Calculated properties

crystal & space group & theory & result & experimental value \\
\hline
AuK$_3$Te & No. 62 & r2SCAN & calculated direct gap E$_g$^dir 2.04 eV & - \\
K3I2Br & P-3m1 & HSE06 & calculated direct gap E$_g$^dir 4.86 eV; calculated band gap including spin-orbit coupling 4.52 eV & - \\
Ta$_2$MgO$_6$ & No. 60 & PBE0 & calculated direct gap E$_g$^dir 6.70 eV; calculated density 7.83 g/cm3 & Ta2MgO6 (P42/mnm): band gap 4.28 eV (absorption edge in optical transmission) \\
lorenzenite (Ti$_2$Na$_2$Si$_2$O$_9$) & - & HSE06 & calculated direct gap E$_g$^dir 5.16 eV & - \\